Computed values

Task: estimate the rev-vdW-DF2 result for a two-dimensional crystal of CdI2-type magnesium diiodide (1L nanosheet) (remark: doubtful: it includes the strain energy of another functional's geometry).
Answer: enthalpy of formation -1.3 eV per atom

Task: estimate the DFT-LDA result for a sheet of WMoTe4 (Cm) (4 layers).
Answer: calculated minimum direct band gap 0.908 eV

Q: What does hybrid DFT (HSE06) give for a neutral Se-on-S antisite in WSSe (P-6m2) (24-atom cell) (remark: doubtful: the step to a band edge, which was taken from another method's bands, may not hold here)?
A: The calculated maximum gap around the Fermi energy is 1.488 eV and the calculated energy gap between occupied and unoccupied states is 1.488 eV.
Measurements on WSSe (P3m1) find an optical gap of 1.84 eV (film, 1 layer, photoluminescence band centre).

Q: What does DFT-LDA give for a two-dimensional crystal of MgSiTe₃ (R3m, rhombohedral) (layer count 2)?
A: The near-Fermi-level density of states (DOS, window half-width ≈ 0.2 eV) is 0.463 states/eV per atom.

Q: What does DFT (PBEsol) give for Y2ScAl2InN6 (C2/m)?
A: The calculated VBM–CBM gap is 0.9 eV.

Q: What does DFT (PBE) give for the (001) surface of BaPtSi (P213) (9.9 Å film)?
A: The calculated VBM–CBM gap is 0.0 eV.

Task: estimate the DFT (PBE) result for the (11-20) surface plane of Li₂TaSbO₆ (R-3, rhombohedral) (film thickness 5.2 Å).
Answer: ionization potential 6.6 eV

Q: What does DFT (r2SCAN) give for ordered Al₀.₈₇₅In₀.₁₂₅N (P3m1, trigonal)?
A: The V/N is 11 A^3/atom.

Q: What does DFT (PBEsol) give for a thin (111)-oriented layer of wolfram (about 7 Å thick, with tantalum in place of the outermost tungsten) (remark: doubtful)?
A: The near-Fermi-level density of states (DOS, window half-width ≈ 0.2 eV) is 0.564 states/eV per atom.

Task: estimate the DFT (PBEsol) result for a neutral Ti-on-Ba antisite in Ba2SnTiO6 (Amm2) (30-atom cell, from the pure elements) (remark: doubtful).
Answer: E_form 3.4 eV

Task: estimate the DFT (PBE) result for Al₃PAs₂ (Imm2, orthorhombic).
Answer: enthalpy of formation -0.5 eV per atom

Task: estimate the DFT (PBEsol) result for Cd4ZnSeS4 (Cm).
Answer: m_h* (harmonic average over directions) 0.268 m_e and ΔE_mix vs. Cm Cd₄ZnS₅ and Cm Cd₄ZnSe₅ 3.082 meV atom⁻¹

Task: estimate the AM05 result for the (110) surface plane of YScN₂ (P4/mmm, tetragonal) (film thickness 7.0 Å).
Answer: E_vac − E_CBM 2.8 eV

Q: What does DFT (PBEsol) give for rutile hafnium(IV) oxide?
A: The m_h* (harmonic average over directions) is 1.988 m_e.

Q: What does PBEsol+D3(BJ) give for ordered ZnS₀.₅Se₀.₅ (P3m1, trigonal) (remark: doubtful: it includes the strain energy of another functional's geometry)?
A: The enthalpy of formation is -0.7 eV per atom.

Task: estimate the DFT (PBE) result for Ga substituting for Pt (site 1 of 3) in Pt3NiSi4 (Pm) (16.7% Ga).
Answer: cell parameter a 5.474 angstrom, unit cell dimension b 3.626 angstrom, cell length c 5.971 angstrom, mean dopant–neighbour distance over the 10 closest atoms 2.659 angstrom and ΔV_atom/V_atom 1.492 %

Task: estimate the r2SCAN+D3(BJ) result for ordered In₀.₅Al₀.₅As₀.₅Sb₀.₂₅P₀.₂₅ (Pm, monoclinic) (remark: doubtful: it includes the strain energy of another functional's geometry).
Answer: enthalpy of formation -0.4 eV per atom

Task: estimate the PBEsol+SOC result for a thin (100)-oriented layer of ordered PtGe₀.₅Si₀.₅ (thickness ≈ 7 Å, indexed as {110} in the underlying tetragonal cell) (remark: doubtful).
Answer: vacuum work function 4.9 eV

Task: estimate the RPBE result for the (100) surface plane of ordered Cd₀.₈Hg₀.₂Te (I-4, tetragonal) (film thickness 20.5 Å).
Answer: E_vac − E_CBM 4.1 eV

Task: estimate the DFT-LDA result for epsilon-gallium monoselenide.
Answer: V/N 23 A^3/atom
As measured, GaSe (P-6m2) has a volume of 24.14 Å³/atom (diffraction).

Task: estimate the PBE0@PBE result for a two-dimensional crystal of ordered W₀.₅Mo₀.₅S₂ (Pmma, orthorhombic) (layer count 3).
Answer: E_vac − E_CBM 3.6 eV

Q: What does r2SCAN+D3(BJ) give for the (10-10) surface plane of 2H-aluminum monophosphide (film thickness 13.4 Å)?
A: The ionization potential is 5.9 eV.

Q: What does PBE+D3(BJ) give for the (110) surface plane of CsCl-type caesium iodide (film thickness 9.6 Å)?
A: The E_vac − E_CBM is 1.5 eV.
As measured, CsI (Pm-3m) has an electron affinity of 0.1 eV.

Task: estimate the DFT-LDA result for SrPbHfTiO₆ (I-4, tetragonal) (remark: doubtful: it includes the strain energy of another functional's geometry).
Answer: ΔE_mix vs. I4/m Sr₂HfTiO₆ and I4/m Pb₂HfTiO₆ -0.602 meV atom⁻¹

Task: estimate the DFT (r2SCAN) result for the (110) surface plane of TiCrN₂ (P4/mmm, tetragonal) (film thickness 8.3 Å).
Answer: net spin moment 0.7 Bohr magnetons per atom

Task: estimate the DFT (r2SCAN) result for the (100) surface plane of W₂MoGe₂Si₄ (Fmm2, orthorhombic) (film thickness 9.2 Å).
Answer: γ_surf 2.2 J/m^2

Q: What does MACE-MPA-0 (machine-learned potential) give for CoPtPd₄Ni₂ (R3m, rhombohedral)?
A: The V/N is 14 A^3/atom.

Task: estimate the r2SCAN+D3(BJ) result for the Al(Sn) defect in SnPtS₂Se₂ (P3m1, trigonal) (1 of 4 replaced) (remark: doubtful).
Answer: net magnetic moment of the simulation cell (spin only) 0.225 μB and largest single-site spin moment (m_max) 0.019 μB

Q: What does DFT (PBE) give for the (10-10) surface plane of TaNb₅N₆ (P-62m, hexagonal) (film thickness 13.3 Å)?
A: The γ_surf is 2.8 J/m^2.

Q: What does DFT (PBE) give for the (010) surface plane of ZnSnPAs (Cc, monoclinic) (film thickness 8.2 Å)?
A: The γ_surf is 0.6 J/m^2.

Q: What does DFT-LDA give for the (11-20) surface plane of ordered Mg₀.₅Zn₀.₅O (R-3m, rhombohedral) (film thickness 6.1 Å)?
A: The calculated VBM–CBM gap is 1.1 eV.
Experimentally, Mg0.5Zn0.5O (alloy, P63mc) has a band gap of 4.5 eV (film).

Task: estimate the DFT (r2SCAN) result for Al substituting for Ni in NiCu2 (Fm-3m) (1 in 8).
Answer: cell parameter a 5.442 angstrom, mean dopant–neighbour distance over the 8 closest atoms 2.413 angstrom and ΔV_atom/V_atom 1.747 %